Calculated properties

formula & space group & functional & volume per atom [Å³ per atom] & experiment \\
\hline
Cu4Mg5S7 & P-3m1 & r2SCAN & 16.2 & - \\
Zr5Ir3 & P63/mcm & r2SCAN & 19.3 & Zr5Ir3 (P6122): volume = 20.09 Å³/atom (diffraction) \\
BaCaAlNbO6 & F-43m & r2SCAN & 12.0 & - \\
NaGd$_{4}$As$_{3}$S$_{2}$ & R$\bar{3}$m, #166 & r2SCAN+rVV10 & 24.4 & - \\
Sr$_{2}$FeNbO$_{6}$ (strontium iron niobate) & Cmmm, #65 & r2SCAN+U & 12.7 & - \\
antipovite (Cu$_{5}$O$_{2}$(PO$_{4}$)$_{2}$) & - & r2SCAN & 11.4 & volume = 11.35 Å³/atom (diffraction) \\
Rb$_{2}$ThSi$_{3}$O$_{9}$ & P6$_{3}$/m, #176 & r2SCAN & 16.4 & volume = 16.34 Å³/atom (293 K, diffraction) \\
CsScSe2 & R-3m & PBE & 29.7 & - \\